Compound & Space group & System & measured & Theory & Remark & Result \\
\hline
cubic inverse perovskite Ca$_{3}$SiO & - & - & Ca3SiO (Pnma): band gap 0.87 eV (powder, diffuse reflectance) & r²SCAN+rVV10 & - & calculated lowest direct bandgap 0.15 eV \\
Ti$_{2}$N$_{3}$H$_{2}$ & R$\bar{3}$m & - & - & r²SCAN+D4 & - & K$_{0}$ 98 GPa \\
CsTb3Ni8As8 & P4/mmm & - & - & r²SCAN & - & K$_{0}$ 78 GPa \\
PbCd$_{2}$S$_{3}$ & P$\bar{3}$m1 & - & - & the study of doping limits (r²SCAN+rVV10, against HSE06's band edges) & - & p-type doping limit above the VBM -0.49 eV; n-type doping limit below the conduction band minimum 0.04 eV \\
La$_{2}$Ni$_{3}$ & Cmcm & (010)-oriented surface & - & RPBE & - & DFT (RPBE) adsorption energy for N* -0.91 eV \\
Li3Mn3O8 & Pmna & neutral O vacancy, O-rich & - & r²SCAN & - & defect formation enthalpy ΔH$_{f}$ 0.40 eV \\
Mo3OS5 & Cmc21 & - & - & r²SCAN & - & cell volume per atom 18.2 Å³ per atom \\
Ti$_{3}$W$_{2}$O$_{10}$ & P2$_{1}$/c & - & - & r²SCAN+U & - & formation enthalpy -2.76 eV atom⁻¹ \\
CoAl7O12 & R-3 & - & - & r²SCAN & - & formation enthalpy -3.05 eV atom⁻¹ \\
Si$_{6}$B$_{15}$N$_{14}$ & P$\bar{3}$ & - & - & HSE & - & calculated lowest direct bandgap 0.97 eV \\
La$_{3}$Mg$_{3}$Ni$_{2}$Zn & P$\bar{6}$2m & (21$\bar{3}$0)-oriented surface, no spin & - & r²SCAN & - & specific surface energy 0.94 J m⁻² \\
KSr$_{2}$SmS$_{4}$ & Cmmm & neutral S vacancy (V$_{S}$) & - & r²SCAN & 4f moments left out & total magnetic moment change ΔM upon vacancy formation 0.00 μ_B \\